DFT results

Crystal; Symmetry; Case; Theory; Calculated lowest direct bandgap [eV]; measured
(001)-oriented cristobalite-type GeO₂ surface; P4₁2₁2; 9.0 Å thin film; PBE; 2.252; bulk GeO2 (rutile, P42/mnm): band gap 4.68 eV
rhombohedral BiI₃; R-3; atomically thin sheet, 2 layers thick; HSE06; 3.176; bulk BiI3 (R-3): smallest direct gap 1.96 eV (single crystal, spectroscopic ellipsometry)
hexagonal In₂SeS; P6₃mc; atomically thin sheet, 1-layer-thick film; PW91; 1.785; -
HfO₂; -; thin film exposing the (100) face, around 9 Å in thickness; PBE; 3.293; -
(010)-oriented monoclinic TaYO₄ surface; P2₁/c; 7.4 Å thin film; revTPSS; 3.647; bulk TaYO4 (C2/c): optical gap 5.0 eV (single crystal, absorption edge from Tauc plots of polarized transmittance)
diaspore (HAlO₂); Pnma; (010) face, 7.1 Å thin film; PBE0@PBE; 6.450; -
Zn₃CdS₄; -; thin film exposing the (11-20) face, around 8 Å in thickness, indices relative to the ordered structure's axes; r2SCAN; 2.775; -
Ba2YNbO6; -; (110) film, about 9 Å thick; HSE06; 3.553; -
monoclinic HgMgI₄; P2₁/m; atomically thin sheet, 2 layers thick; HSE06@PBE; 2.716; -
rhombohedral WPBr; R3m; atomically thin sheet, 1-layer-thick film; PBE+D3(BJ); 0.417; -
(11-20)-oriented rhombohedral ZnCdS₂ surface; R3m; 4.0 Å thin film; PBE; 2.363; -
tetragonal Al₅P₂As₃; I-4m2; -; HSE06; 2.288; -
(100)-oriented orthorhombic GeSi₃ surface; Pmn2₁; H-terminated 5.8 Å slab; GLLB-SC; 2.311; -
trigonal WSSe; P-3m1; atomically thin sheet, 2 layers thick; HSE06@PBE; 2.321; WSSe (alloy, P63/mmc): optical gap 1.77 eV (1 layer, micro-photoluminescence peak)
(010)-oriented monoclinic AgY₂KO₄ surface; C2/m; 5.1 Å thin film; PBEsol; 1.226; -
orthorhombic PtNa₂O₂; Immm; -; HSE06@PBE; 3.301; -
2H-MoTe₂; P6₃/mmc; -; HSE06@PBE; 1.464; smallest direct gap 1.06 eV (roughly, as the A exciton's energy, at an unstated temperature, by spectroscopic ellipsometry, on exfoliated multilayer flakes)
tetragonal AgI; -; atomically thin sheet, 3 layers thick; LDA; 1.265; bulk AgI (wurtzite, P63mc): band gap 2.8 eV (300 K)
(010)-oriented monoclinic AlInN₂ surface; Cm; 5.0 Å thin film; HSE06@PBE; 1.828; Al0.5In0.5N (alloy, wurtzite, P63mc): optical gap 2.56 eV (film, sputtered on sapphire, degenerate n-type 10^20-10^21 cm-3, Burstein-Moss shifted)
monoclinic TiHfO₄; P2/c; -; HSEsol; 4.427; -
(10-10)-oriented 2H-AlP surface; -; 13.5 Å thin film; rSCAN; 2.289; bulk AlP (F-43m): smallest direct gap 3.56 eV (300 K)
(001)-oriented columbite-type SnO₂ surface; -; 5.2 Å thin film; HSE06@PBE; 2.429; SnO2 (Pbcn): band gap 3.74 eV (film, optical transmission)
(11-20)-oriented rhombohedral B₂NP surface; R3m; 7.3 Å thin film; HSEsol; 1.771; -
monoclinic MoWS₂Se₂; Pm; atomically thin sheet, 1-layer-thick film; r2SCAN+D3(BJ); 1.631; MoWS2Se2 (alloy, P63/mmc): optical gap 1.74 eV (nanostructure, UV-Vis absorbance)